{"compound": "CdAlAsSe", "space_group": "R3m", "method": "DFT (PBEsol)", "remark": "without LO-TO splitting", "highest Γ-point phonon frequency [cm-1]": 339}
{"compound": "monoclinic BaHfAs2O8", "space_group": "C2/m", "method": "DFT (PBEsol)", "remark": "without LO-TO splitting", "highest Γ-point phonon frequency [cm-1]": 931}
{"compound": "rhombohedral Ba4OSe3", "space_group": "R-3m", "method": "SevenNet-l3i5 (machine-learned potential)", "remark": "without LO-TO splitting", "highest Γ-point phonon frequency [cm-1]": 239}
{"compound": "orthorhombic AcAg2BS4", "space_group": "I222", "system": "ε = -3.6% along [100], all other strain components zero", "method": "HSE06 hybrid DFT", "remark": "without LO-TO splitting", "highest Γ-point phonon frequency [cm-1]": 675}
{"compound": "cubic W", "space_group": "Pm-3n", "method": "r2SCAN meta-GGA", "remark": "without LO-TO splitting", "highest Γ-point phonon frequency [cm-1]": 249}
{"compound": "tetragonal TiZn", "space_group": "P4/nmm", "method": "r2SCAN meta-GGA", "remark": "without LO-TO splitting", "highest Γ-point phonon frequency [cm-1]": 277}
{"compound": "trigonal CuO", "space_group": "P3m1", "lab value": "CuO (monoclinic tenorite, C2/c): highest zone-centre phonon 633.5 cm⁻¹ (powder, in situ Raman)", "method": "r2SCAN meta-GGA", "remark": "doubtful: a missing or small moment may come from starting with too little spin, or none; without LO-TO splitting", "highest Γ-point phonon frequency [cm-1]": 504}
{"compound": "cubic InN", "system": "under biaxial strain of -4.5% in the (110) plane", "lab value": "InN (F-43m): highest zone-centre phonon 457 cm⁻¹ (film, Raman scattering)", "method": "PBEsol+D3(BJ)", "remark": "without LO-TO splitting", "highest Γ-point phonon frequency [cm-1]": 517}
{"compound": "HfSnO4", "space_group": "Cmmm", "method": "DFT (PBEsol)", "remark": "without LO-TO splitting", "highest Γ-point phonon frequency [cm-1]": 762}
{"compound": "CdZn4Te5", "space_group": "P3m1", "system": "-1% biaxial strain in the (0001) plane", "method": "DFT (PBEsol)", "remark": "without LO-TO splitting", "highest Γ-point phonon frequency [cm-1]": 203}
{"compound": "stannite Cu2MnSnSe4", "system": "under biaxial strain of +1% in the (001) plane", "method": "DFT (PBEsol)", "remark": "without LO-TO splitting", "highest Γ-point phonon frequency [cm-1]": 232}
{"compound": "tetragonal Mg2ScAu", "space_group": "P4mm", "method": "PET-OMat-S (machine-learned potential)", "remark": "without LO-TO splitting", "highest Γ-point phonon frequency [cm-1]": 241}
{"compound": "rhombohedral Sb2Te3", "system": "uniaxial strain ε = +1.6% along [1-100]", "lab value": "unstrained Sb2Te3 (R-3m): highest zone-centre phonon 166.4 cm⁻¹ (Raman)", "method": "rVV10", "remark": "without LO-TO splitting", "highest Γ-point phonon frequency [cm-1]": 153}
{"compound": "ZrTiS6", "space_group": "Pm", "method": "rVV10", "remark": "without LO-TO splitting", "highest Γ-point phonon frequency [cm-1]": 534}
{"compound": "Ba2AgAuO4", "space_group": "C2/m", "method": "HSE06 hybrid DFT", "remark": "without LO-TO splitting", "highest Γ-point phonon frequency [cm-1]": 575}
{"compound": "Cu2HgSiSTe2Se", "space_group": "Cm", "system": "+3.6% shear strain between [001] and [010]", "method": "DFT (PBEsol)", "remark": "without LO-TO splitting", "highest Γ-point phonon frequency [cm-1]": 440}
{"compound": "rhombohedral CsRhTe2", "space_group": "R-3m", "method": "BEEF-vdW", "remark": "without LO-TO splitting", "highest Γ-point phonon frequency [cm-1]": 180}
{"compound": "cubic ScAg2Zn", "space_group": "Fm-3m", "method": "HISS", "remark": "without LO-TO splitting", "highest Γ-point phonon frequency [cm-1]": 223}
{"compound": "HfTaSi2C4", "space_group": "P3m1", "method": "MACE-MPA-0 (machine-learned potential)", "remark": "without LO-TO splitting", "highest Γ-point phonon frequency [cm-1]": 659}
{"compound": "monoclinic ordered Cd0.25Hg0.25Zn0.5S", "space_group": "Cm", "system": "external pressure of 2 GPa", "method": "Stillinger-Weber (force field)", "remark": "without LO-TO splitting", "highest Γ-point phonon frequency [cm-1]": 461}
{"compound": "trigonal MgCeCo2P2", "space_group": "P-3m1", "method": "SevenNet-l3i5 (machine-learned potential)", "remark": "without LO-TO splitting", "highest Γ-point phonon frequency [cm-1]": 324}
{"compound": "PtCu3", "space_group": "Pm-3m", "system": "+1.2% biaxial strain in the (001) plane", "method": "SevenNet-0 (machine-learned potential)", "remark": "without LO-TO splitting", "highest Γ-point phonon frequency [cm-1]": 214}
{"compound": "tetragonal LaRu2SiAs", "space_group": "I4mm", "system": "external pressure of 2 GPa", "method": "DFT (PBEsol)", "remark": "without LO-TO splitting", "highest Γ-point phonon frequency [cm-1]": 384}
{"compound": "trigonal Lu3GeS2", "space_group": "P-3m1", "method": "DFT (PBEsol)", "remark": "without LO-TO splitting", "highest Γ-point phonon frequency [cm-1]": 287}
{"compound": "monoclinic Cs2TeBr3Cl3", "space_group": "Cm", "method": "MACE-MPA-0 (machine-learned potential)", "remark": "without LO-TO splitting", "highest Γ-point phonon frequency [cm-1]": 242}
{"compound": "In7Sn2", "space_group": "P-31m", "system": "+1.6% biaxial strain in the (11-20) plane, other dimensions held", "method": "PET-OMat-S (machine-learned potential)", "remark": "without LO-TO splitting", "highest Γ-point phonon frequency [cm-1]": 79}
{"compound": "orthorhombic ordered Hg0.4Zn0.6S0.8Se0.2", "space_group": "Imm2", "method": "DFT (PBEsol)", "remark": "without LO-TO splitting", "highest Γ-point phonon frequency [cm-1]": 304}
{"compound": "tetragonal Ta3Au2", "space_group": "I4/mmm", "method": "r2SCAN meta-GGA", "remark": "without LO-TO splitting", "highest Γ-point phonon frequency [cm-1]": 183}
{"compound": "BaCd2S3", "space_group": "Immm", "system": "on the lattice of BaSr2S3", "method": "HSE06 hybrid DFT", "remark": "without LO-TO splitting", "highest Γ-point phonon frequency [cm-1]": 213}
{"compound": "monoclinic ordered Cd0.75Hg0.25SnS", "space_group": "Cm", "system": "uniaxial strain ε = -1% along [001]", "method": "DFT (PBEsol)", "remark": "without LO-TO splitting", "highest Γ-point phonon frequency [cm-1]": 245}
{"compound": "monoclinic Ta2WO8", "space_group": "Cm", "method": "DFT (PBEsol)", "remark": "without LO-TO splitting", "highest Γ-point phonon frequency [cm-1]": 981}
{"compound": "tetragonal Ca2LaSc", "space_group": "P4mm", "method": "HSE06 hybrid DFT", "remark": "without LO-TO splitting", "highest Γ-point phonon frequency [cm-1]": 186}